1. Cd2In2O5 (space group P63/mmc): PBE single-crystal elastic constant C44 23.19 GPa, Poisson's ratio (Hill) 0.396, speed of sound (longitudinal, polycrystalline) 4.852 km s⁻¹, polycrystalline transverse sound velocity 2.016 km s⁻¹, Debye temperature from elastic constants 273.3 K
2. C15 ScAl2 (space group Fd-3m): r2SCAN V/N 18 Å3/atom
3. Al<sub>3</sub>InO<sub>8</sub>Zn<sub>2</sub> (space group Cm, monoclinic): PBE cell parameter a 17.27 angstrom, cell length b 3.180 angstrom, c 5.546 angstrom, ρ 4.990 g/cm^3, mean nearest-neighbour (NN) spacing 1.929 angstrom, angle between the a and c axes of the conventional cell 96.53 deg
4. 4H-S<sub>2</sub>Sn: PET-OMat-S+D3(BJ) (machine-learned potential) ΔE<sub>f</sub> -0.5 eV per atom [lab value: S2Sn (P-3m1): formation enthalpy -150 kJ/mol, or -0.53 eV/atom (298 K, thermochemical tables)]
5. Ag (space group Fm-3m): PBEsol V/N 17 Å3/atom [lab value: volume 16.87 Å³/atom (diffraction)]
6. AgCuCoSn (space group Pmm2): PBEsol longest Ag bond length in the first coordination shell 2.962 angstrom
7. MoSSe, two-dimensional structure: LDA average two-dimensional elastic modulus E<sub>2D</sub> 128.6 N/m
8. O<sub>6</sub>Pb<sub>2</sub>ScTa (space group Pmm2, orthorhombic), +2% uniaxial strain along [001]: HSEsol computed smallest direct gap 3.699 eV
9. rock-salt SbSc (space group Fm-3m, cubic): PBEsol incompressibility 72 GPa [lab value: bulk modulus 58 GPa]
10. Co<sub>2</sub>FeSn<sub>3</sub> (space group Cmmm, orthorhombic), +1% uniaxial strain along [100]: PET-OMat-S (machine-learned potential) V/N 18 Å3/atom
11. P<sub>4</sub>Sr<sub>3</sub> (space group Fdd2, orthorhombic): PBE V/N 27 Å3/atom [lab value: volume 25.90 Å³/atom (diffraction)]
12. BiSbTe<sub>3</sub>, two-dimensional structure, -1.5% biaxial strain in its plane: PET-OMAD-S+D3(BJ) (machine-learned potential) lowest optical-branch frequency at the BZ center (negative for an imaginary mode) 42.19 cm^-1
13. BaGa<sub>2</sub>O<sub>6</sub>Zr (space group P4/mmm, tetragonal), on the lattice of BaAl2ZrO6: PW91 directionally averaged hole effective mass (harmonic mean) 1.067 mₑ
14. AgCuMn<sub>2</sub>Sb<sub>2</sub> (space group P-4m2, tetragonal), +1.5% biaxial strain in the (001) plane: PBEsol V/N 18 Å3/atom
15. Ni2TlAl (space group P4/mmm): PW91 (remark: doubtful: it includes the strain energy of another functional's geometry) ΔE<sub>f</sub> 0.0 eV per atom
16. N<sub>2</sub>ScY (space group C2/m, monoclinic): PET-OMat-S (machine-learned potential) Hill-averaged shear modulus G<sub>H</sub> 126.3 GPa, aggregate Young's modulus Y (VRH) 303.0 GPa, Poisson's ratio (Hill) 0.199, speed of sound (longitudinal, polycrystalline) 8.121 km s⁻¹, polycrystalline transverse sound velocity 4.977 km s⁻¹, Debye temperature from elastic constants 692.5 K
17. MgZnO2 (space group P3m1), +3% uniaxial strain along [11-20]: rigid-ion Morse (force field) E(ε) − E(0) 2.703 meV atom⁻¹, longitudinal stress in uniaxial tension (+) or compression (−) 2.347 GPa
18. BiMnTe<sub>3</sub> (space group C2/m, monoclinic): HSE06 magnetic moment per atom 0.0 μ_B/atom
19. GeSi<sub>2</sub>Sn (space group P3m1, trigonal), +3% biaxial strain in the (0001) plane, other dimensions held: PBEsol computed band gap 0.0 eV
20. S<sub>3</sub>SeSn<sub>2</sub> (space group P2<sub>1</sub>/m, monoclinic): r2SCAN+rVV10 (remark: doubtful: it includes the strain energy of another functional's geometry) ΔE<sub>f</sub> -0.6 eV per atom
21. CrCS (space group Pmn21), -0.5% uniaxial strain along [001]: PET-MAD-S 1.6 (machine-learned potential) V/N 11 Å3/atom
22. As<sub>2</sub>CdSn (space group P-4m2, tetragonal): LDA incompressibility 58 GPa
23. CuPd<sub>5</sub>Sn<sub>6</sub> (space group P-3m1, trigonal): SevenNet-l3i5 (machine-learned potential) V/N 20 Å3/atom
24. In<sub>6</sub>NP<sub>3</sub>Sb<sub>2</sub> (space group P3m1, trigonal), -1.6% uniaxial strain along [1-100]: r2SCAN (remark: doubtful: the k-mesh, or the interpolation on it, may be too coarse) DOS near E<sub>F</sub> (about ±0.4 eV) 0.073 states/eV per atom
25. AlLiO<sub>2</sub> (space group R-3m, rhombohedral): SevenNet-0 (machine-learned potential) V/N 10 Å3/atom [lab value: AlLiO2 (P41212): volume 10.52 Å³/atom (diffraction)]
26. AgCuAl2 (space group P2/m), +2.4% biaxial strain in the (001) plane: PET-OMAD-S (machine-learned potential) E(ε) − E(0) 7.993 meV atom⁻¹, ⟨σ<sub>∥</sub>⟩ (tension positive) 3.338 GPa
27. MoS<sub>4</sub>W (space group P-6m2, hexagonal), -1% uniaxial strain along [1-100]: GW (G₀W₀@PBE) computed band gap 1.3 eV [lab value: unstrained MoS4W (alloy, P63/mmc): band gap 1.4 eV (photoluminescence at ambient conditions)]
28. BiO<sub>14</sub>Sb<sub>3</sub>Zr<sub>4</sub> (space group R-3m, rhombohedral): MACE-MPA-0+D3(BJ) (machine-learned potential) Hill-averaged shear modulus G<sub>H</sub> 72.61 GPa, aggregate Young's modulus Y (VRH) 190.4 GPa, single-crystal elastic constant C11 263.1 GPa, single-crystal elastic constant C12 119.6 GPa, single-crystal elastic constant C13 121.3 GPa, single-crystal elastic constant C33 261.5 GPa
29. CdO<sub>3</sub>Se (space group Pnma, orthorhombic), +2.4% biaxial strain in the (010) plane: PBE E(ε) − E(0) 5.052 meV atom⁻¹, ⟨σ<sub>∥</sub>⟩ (tension positive) 2.271 GPa
30. MoTe<sub>2</sub>, two-dimensional structure: HSE06 computed band gap 1.7 eV
31. CuO<sub>4</sub>Sn<sub>3</sub> (space group P4mm, tetragonal): PBEsol DOS near E<sub>F</sub> (about ±0.2 eV) 0.214 states/eV per atom
32. AsGaPSb (space group R3m, rhombohedral): PET-OMAD-S (machine-learned potential) (remark: without LO-TO splitting) top zone-centre optical mode 341 cm^-1